DFT results

CdF4Rb2 in I4/mmm by PBEsol → electron effective mass 0.51 m_0
BaWS4 in I41/a by PBE0+SOC → calculated band gap 3.07 eV
ordered Zr0.25Ti0.75Sb0.5P0.5 in P3m1 by optB86b-vdW → near-Fermi-level density of states (DOS, window half-width ≈ 0.2 eV) 0.338 states/eV per atom
C5Si2Ta2Zr in P3m1 by PBEsol → V/N 12.9 Å³ per atom
AsZn in Pbca, -2.4% axial strain in the [010] direction by PET-MAD-S 1.6 (machine-learned potential) → V/N 19.2 Å³ per atom; vs experimental value: unstrained AsZn (Pbca): volume = 19.46 Å³/atom (100 K, diffraction)
GaO6ScW in P-31c by LDA → calculated band gap 2.20 eV
Br4Li2Sr in C2/m by r²SCAN → ε(0) 5.6
La4S2TeSeH4 in C2/m by r²SCAN → harmonic mean of the directional hole effective masses 0.758 m_0, highest zone-center phonon frequency of the computed cell 1061 cm⁻¹, alloy formation enthalpy from the P-3m1 parent compounds La2SSeH2 and La2STeH2 11.12 meV atom⁻¹
Lu2IClBr4 in P1 by HSE06+D3(BJ) → bulk modulus 14 GPa
ordered Cd0.4Zn0.6S0.8Te0.2 in R3m by PET-OMAD-S (machine-learned potential) → lowest optical phonon frequency at Γ (imaginary shown as negative) 24.07 cm⁻¹, average lattice thermal conductivity at room temperature 1.971 W/m-K, κ_lat ⊥ c at room temperature 2.615 W/m-K, c-axis phonon thermal conductivity κph at room temperature 0.683 W/m-K, average κL at room temperature (isotopically pure) 2.008 W/m-K
LiSe2 in P21/c by HSE06 → calculated band gap 0.96 eV
Cu2SiSr in P63/mmc by PET-MAD-S 1.6 (machine-learned potential) → V/N 19.7 Å³ per atom
CrNiSe2 in P-31m by PBEsol (remark: not the ground state) → near-Fermi-level density of states (DOS, window half-width ≈ 0.4 eV) 0.714 states/eV per atom, electron spin polarization in an energy window around EF 16.02 %, Hill shear modulus 28.27 GPa, polycrystalline Young's modulus (Hill) 77.40 GPa, stiffness matrix element C11 132.5 GPa, stiffness matrix element C12 80.53 GPa
InSbS3 in Cmc21, +1.2% uniaxial strain along [010] by r2SCAN+D3(BJ) → length of lattice vector a 3.775 Å, unit-cell parameter b 19.25 Å, unit-cell edge length c 6.591 Å, density 4.615 g/cc, mean nearest-neighbor separation 2.582 Å, smallest first-neighbour distance of sulfur 2.547 Å
Al6P5As in P3m1 by GFN1-xTB (tight binding) (remark: without LO-TO splitting) → ω_max(Γ) 430 cm⁻¹
Li2ThSnSe4 in P2/m by PET-OMat-S+D3(BJ) (machine-learned potential) → bulk modulus 42 GPa
CdIn2O6Si in R-3 by HSE06 → V/N 11.3 Å³ per atom
Lu3LiAl2 in P4/mmm by PET-MAD-S 1.6 (machine-learned potential) (remark: without LO-TO splitting) → ω_max(Γ) 333 cm⁻¹
L12 MgPt3 by PBEsol → V/N 14.9 Å³ per atom; vs experimental value: MgPt3 (P4/mmm): volume = 14.00 Å³/atom (diffraction)
O8Sr6Zr in Fm-3m by LDA (remark: doubtful: it includes the strain energy of another functional's geometry) → formation energy -3.29 eV atom⁻¹
AsNiS in Pmn21 by PBEsol+DMFT → highest long-lived on-site d-electron moment in the paramagnetic (PM) phase 0.142 μB, max. instantaneous d moment 1.056 μB, m*/m_band 1.268
NZr6 in P-31m by r2SCAN-L → formation energy -0.56 eV atom⁻¹
AgCuTi4Zr6 in I4/mmm by SCAN+rVV10 → formation energy -0.02 eV atom⁻¹
Ge3La2Ni4Zn in P-4m2 by HSE06 → near-Fermi-level density of states (DOS, window half-width ≈ 0.2 eV) 0.459 states/eV per atom
beta-OPb in Pbcm, +1% biaxial strain in (100), no Poisson relaxation by r2SCAN+rVV10 → E(ε) − E(0) 1.308 meV atom⁻¹, average in-plane stress (σxx + σyy)/2 (tensile > 0) 1.066 GPa
HfSi6VW in Fmm2 by PET-MAD-S 1.6 (machine-learned potential) → formation energy -0.29 eV atom⁻¹
ScInAlN3 in P3m1, -0.75% uniaxial strain along [1-100] by r²SCAN → length of lattice vector a 3.114 Å, unit-cell edge length c 7.653 Å, density 5.883 g/cc, mean nearest-neighbor separation 2.163 Å, smallest first-neighbour distance of aluminum 2.093 Å, d_max from Al to its first coordination shell 2.138 Å
In3SSbSe in Cmcm by HISS+SOC → V/N 25.0 Å³ per atom
F6PbRe in R-3 by HSE06 (remark: doubtful) → harmonic mean of the directional hole effective masses 4.086 m_0
AuPdSn in P4/nmm by r²SCAN → formation energy -0.30 eV atom⁻¹
AgGa2NaTe4 in I-4, (001) plane strained biaxially by -2.25% by WC → lowest optical phonon frequency at Γ (imaginary shown as negative) 20.81 cm⁻¹
AgPd2Sc in P4/mmm by HSE06 → lowest optical phonon frequency at Γ (imaginary shown as negative) 126.2 cm⁻¹